Formula, Symmetry, Case, measured, Method, Remark, Result
Co2Pd4Si3, Amm2, "(010) slab, t_film = 10.3 Å", -, DFT (PBE), -, density of states within about 0.2 eV of the Fermi energy 0.636 states/eV per atom; spin polarization P close to the Fermi level -41.87 %; maximum site-projected spin moment 0.892 μB
Ti2O3 (dititanium trioxide), R-3c, "(0001) slab, t_film = 9.2 Å", -, r2SCAN meta-GGA, -, density of states within about 0.2 eV of the Fermi energy 0.997 states/eV per atom
Ni2Cu3, I4/mmm, "(110) surface, 7.0 Å film", -, DFT (PBEsol), doubtful, density of states within about 0.2 eV of the Fermi energy 1.010 states/eV per atom
3R-TaS2, R3m, "sheet, 1 layer", -, DFT-LDA, -, density of states within about 0.2 eV of the Fermi energy 0.754 states/eV per atom
Cu2As, P4/nmm, "(100) slab, t_film = 5.6 Å", -, r2SCAN meta-GGA, -, density of states within about 0.2 eV of the Fermi energy 0.571 states/eV per atom
VSnS2Se2, C2/m, "sheet, 2 layers", -, DFT-LDA, -, density of states within about 0.2 eV of the Fermi energy 0.552 states/eV per atom; spin polarization P close to the Fermi level 13.95 %; maximum site-projected spin moment 0.394 μB
fcc cobalt metal, -, -, "Co (cubic close-packed (fcc), nanocrystalline, Fm-3m): ordered moment 1.8 μB (film, 21.6 nm, for Co, 300 K, SQUID magnetometry)", DFT (PBEsol), -, density of states within about 0.2 eV of the Fermi energy 1.124 states/eV per atom; ⟨vF⟩ 3.850 10⁵ m/s; spin polarization P close to the Fermi level -73.16 %; maximum site-projected spin moment 1.691 μB
GeSSe, P2/m, -, -, DFT (PBEsol), doubtful, density of states within about 0.2 eV of the Fermi energy 0.143 states/eV per atom
CdSe (cadmium(II) selenide), Fm-3m, -, -, PBEsol+D3(BJ), doubtful, density of states within about 0.2 eV of the Fermi energy 0.207 states/eV per atom
Cu5Ni, C2/m, "(100) slab, t_film = 11.4 Å", -, DFT-LDA, -, density of states within about 0.2 eV of the Fermi energy 0.441 states/eV per atom
AlIn2NSb2, I-4m2, "(100) slab, t_film = 8.2 Å", -, DFT (PBEsol), -, density of states within about 0.2 eV of the Fermi energy 0.164 states/eV per atom
BaCo2As2, I4/mmm, "(101) surface, 3.7 Å film", -, PW91, -, density of states within about 0.2 eV of the Fermi energy 1.019 states/eV per atom; spin polarization P close to the Fermi level -57.18 %; maximum site-projected spin moment 0.929 μB
C54 TiSi2, Fddd, "(001) surface, 4.3 Å film", -, DFT (PBE), -, density of states within about 0.2 eV of the Fermi energy 0.786 states/eV per atom
Zr2CSn MAX phase, -, "(11-20) slab, t_film = 8.4 Å", -, DFT (PBE), -, density of states within about 0.2 eV of the Fermi energy 0.488 states/eV per atom
NiTiSi2, -, "(100) slab, thickness ≈ 8 Å, indices referred to the ordered cell, Ta substituted for the outermost Ti", -, DFT (PBEsol), -, density of states within about 0.2 eV of the Fermi energy 0.508 states/eV per atom
MoTiN2, P-3m1, "(10-10) slab, t_film = 7.4 Å", -, DFT (PBEsol), -, density of states within about 0.2 eV of the Fermi energy 0.578 states/eV per atom